First-principles data

rutile hafnium oxide [P42/mnm], (0 0 1) facet, 8.1 Å thick film by PBE => ionisation energy 5.22 eV
monoclinic Ba2CaB2O6 [C2/m], (1 0 0) facet, 12.6 Å thick film by PBE+D3(BJ) => ionisation energy 4.01 eV
orthorhombic cesium strontium chloride [Cmcm], (1 1 0) facet, 4.1 Å thick film by PBE+D3 => ionisation energy 6.16 eV
monoclinic In3PAsSb [Cm], (0 1 0) facet, 6.6 Å thick film by r2SCAN => ionisation energy 5.10 eV
tetragonal HfThSi2O8 [I-4m2], (1 0 0) facet, 10.3 Å thick film by r2SCAN => ionisation energy 7.28 eV
monoclinic Pb5Se3Te2 [C2/m], (1 0 0) facet, 6.5 Å thick film by PW91 => ionisation energy 4.61 eV
ZrV2O6H2, neutral vanadium monovacancy in a sheet, periodic cell with 33 atoms by HSE06 (remark: doubtful) => ionisation energy 7.09 eV
InCu3O2 [R-3m], (0001) surface, 6.5 Å film by PBE+U+D3(BJ) => ionisation energy 4.83 eV
ScInN2, film, in (010) orientation,, around 9 angstroms thick, outermost scandium swapped out for gallium by PBE => ionisation energy 4.61 eV
ZrSiC2 [P3m1], (11-20) surface, 8.2 Å film by PBEsol (remark: doubtful: the cells may differ in a second way, such as a distortion that only some of them made, so their differences needn't come from the stated change) => ionisation energy 3.59 eV
hexagonal lithium chloride [P63mc], (10-10) facet, 6.8 Å thick film by r2SCAN => ionisation energy 7.92 eV
trigonal tin dioxide [P3121], (10-10) facet, 10.6 Å thick film by PBEsol => ionisation energy 7.65 eV; vs experiment: SnO2 (rutile, P42/mnm): ionisation energy = 8.5 eV
rhombohedral SnZnSe2 [R3m], 2D sheet, 2L by rev-vdW-DF2 (remark: doubtful) => ionisation energy 6.34 eV
3R-molybdenum diselenide [R3m], 2D sheet, 4L by PBE+D3(BJ) (remark: doubtful) => ionisation energy 4.77 eV
WSeTe, neutral Te monovacancy in a sheet, periodic cell with 36 atoms by r2SCAN (remark: doubtful) => ionisation energy 5.52 eV
trigonal SnGe [P-3m1], (10-10) facet, H-capped slab of thickness 3.7 Å by revPBE+D3(BJ) => ionisation energy 4.38 eV
alpha-gallium oxide, (0001) facet, 6.8 Å thick film by PBE0@PBE => ionisation energy 8.80 eV
orthorhombic In2AlAs2Sb [Imm2], (0 1 0) facet, 8.6 Å thick film by LDA => ionisation energy 4.87 eV
BiSbS3 [P21/m], sheet, 2 layers by HSE06@PBE => ionisation energy 6.13 eV
Sb4SSe2Te3 [Cm], sheet, 2 layers by HSEsol (remark: doubtful) => ionisation energy 4.65 eV
vacancy-ordered double perovskite cesium hexabromoplatinate, (1 1 0) facet, 11.3 Å thick film by BLYP => ionisation energy 6.07 eV
Mg2SSe [R-3m], (11-20) surface, 5.6 Å film by PBEsol => ionisation energy 4.64 eV
rhombohedral Sb2Se2Te [R3m], 2D sheet, 3L by r2SCAN+rVV10 (remark: doubtful) => ionisation energy 5.62 eV
trigonal InAlSb2 [P3m1], (11-20) facet, 4.5 Å thick film by rSCAN => ionisation energy 5.45 eV
clinopyroxene MgGeO3 [C2/c], (001) surface, 10.2 Å film by HSE06@PBE => ionisation energy 7.69 eV
monoclinic TiSiN2O [Cc], (0 1 0) facet, 5.8 Å thick film by r2SCAN => ionisation energy 5.40 eV
monoclinic SnSiO4 [P21], (0 0 1) facet, 9.4 Å thick film by PBEsol => ionisation energy 8.20 eV
BAl2P2As [Imm2], (100) surface, 3.7 Å film by PBE => ionisation energy 5.73 eV
trigonal zinc silicon nitride [P3m1], (11-20) facet, 4.6 Å thick film by HSE06@PBE => ionisation energy 6.58 eV
monoclinic BiSbTe3 [P2/m], 2D sheet, 1 ML by PBE0@PBE => ionisation energy 5.58 eV
SnO [Pnma], sheet, 1 layer by rVV10 => ionisation energy 5.55 eV; vs experiment: SnO (P4/nmm): ionisation energy = 4.65 eV (film, p-type, measured in air, photoelectron spectroscopy in air)
orthorhombic GaAl2P3 [Imm2], (0 1 0) facet, 5.8 Å thick film by LDA => ionisation energy 5.70 eV